Calculated properties

Q: What does HSE06 give for B4 magnesium selenide (-2.4% biaxial strain parallel to (10-10))?
A: The calculated bandgap energy is 3.7 eV.
As measured, unstrained MgSe (zinc blende, F-43m) has a band gap of 4.05 eV (300 K).

Q: What does PBEsol give for B3PAsSb (P3m1) (pressure: 2 GPa)?
A: The calculated bandgap energy is 0.4 eV.

Q: What does HSE06 give for VTa2N3 (R32)?
A: The calculated bandgap energy is 0.0 eV.

Task: estimate the vdW-DF3-opt2 result for HfSnO4 (I-4m2) (+1.6% biaxial strain parallel to (110)).
Answer: calculated bandgap energy 2.9 eV

Q: What does HSE06 give for ordered Cs0.25Rb0.5K0.25F (Imm2) (in the unit cell of CsRb2AgF4)?
A: The calculated bandgap energy is 6.8 eV.

Q: What does r²SCAN give for ordered In0.5Ga0.5P0.25Sb0.25As0.5 (Pm) (in the unit cell of In2Al2PSbAs2)?
A: The calculated bandgap energy is 0.2 eV.

Q: What does r²SCAN give for ordered Mg0.2Cd0.4Zn0.4O (R3m)?
A: The calculated bandgap energy is 0.7 eV.

Task: estimate the HSE06 result for ordered Sr0.5Ca0.5F2 (P4/mmm).
Answer: calculated bandgap energy 9.0 eV

Task: estimate the HSE06 result for Ba2N2Cl (C2/c).
Answer: calculated bandgap energy 0.0 eV

Q: What does HSE06 give for ZrTiPbO2 (Cmcm)?
A: The calculated bandgap energy is 0.0 eV.

Task: estimate the PBEsol result for In4AlN2P3 (R3m).
Answer: calculated bandgap energy 0.0 eV

Task: estimate the SCAN+rVV10 result for Y4S3O4 (Amm2).
Answer: calculated bandgap energy 2.4 eV

Task: estimate the HSE06 result for W4Cu3 (P6/mmm).
Answer: calculated bandgap energy 0.0 eV

Q: What does PBEsol give for Ba2Cu2CoO2S2 (I4/mmm) (pressure: 12 GPa)?
A: The calculated bandgap energy is 0.0 eV.

Task: estimate the r2SCAN+rVV10 result for MgAsSe3 (R-3).
Answer: calculated bandgap energy 1.7 eV

Task: estimate the r²SCAN result for LaLuY2O6 (Pm).
Answer: calculated bandgap energy 4.4 eV

Q: What does HSE06 give for ordered In0.5Ga0.5Sb0.75As0.25 (P3m1) (+3% biaxial strain parallel to (0001))?
A: The calculated bandgap energy is 0.0 eV.

Q: What does HSE06 give for V3Zn6Al2Ga (C2/m) (pressure: 8 GPa)?
A: The calculated bandgap energy is 0.0 eV.

Q: What does PBEsol+D3(BJ)-ATM give for Al3InPAsSb2 (Amm2) (on the lattice of Al3GaPAsSb2)?
A: The calculated bandgap energy is 0.5 eV.

Q: What does PBEsol give for magnesium nitride (Mg3N2) (R-3c) (pressure: 16 GPa)?
A: The calculated bandgap energy is 1.8 eV.
In experiments on Mg3N2 (Ia-3) at ambient pressure, the band gap is 2.8 eV.

Task: estimate the TM result for Ba4CaSe5 (R-3m) (+3.38% shear strain between [0001] and [1-100]).
Answer: calculated bandgap energy 1.8 eV

Task: estimate the LDA result for bismuth sulfide (Bi2S3) (C2/m).
Answer: calculated bandgap energy 0.2 eV
In experiments on Bi2S3 (Pnma), the band gap is 1.3 eV (direct).

Task: estimate the HSE06 result for Cs2AlH5 (P4/mmm).
Answer: calculated bandgap energy 3.2 eV

Task: estimate the mTASK result for LaThN2I (P2_1/m) (pressure: 2 GPa).
Answer: calculated bandgap energy 3.6 eV